Simulation summary

Calculations on CrAuTe4 in P2/m with mTASK yield a total magnetic moment per atom of 0.00 μB/atom.

Calculations on scheelite-type calcium molybdenum oxide with HISS yield a calculated lowest direct band-gap energy E_dir of 5.370 eV. In the lab, it shows a band gap of 4.5 eV (tetragonal scheelite, single crystal, optical absorption).

Calculations on a sheet of americium(III) oxychloride (AmOCl) with PBEsol+U yield an ionization potential (IP) of 6.21 eV.

Calculations on Mo2VSe2Te4 in P3m1 with r2SCAN+rVV10 yield a total magnetic moment per atom of 0.12 μB/atom.

With MACE-MPA-0 (machine-learned potential), we obtain for CoAu5 in P4/mmm a bulk modulus K of 139 GPa.

With r2SCAN, we obtain for Li2AgF3 in P-3m1 (1.5 GPa) an electron effective mass m* of 1.19 m_0.

Calculations on TaWCo6 in Pmm2 (under biaxial strain of -2% in the (001) plane) with PBEsol yield a total magnetic moment per atom of 0.27 μB/atom.

Calculations on Mg3InN3 in P6_3/mmc with r2SCAN (remark: doubtful: the gap is so narrow that the bands may be inverted) yield a directional harmonic mean hole mass ⟨1/m_h*⟩⁻¹ of 0.723 m_0.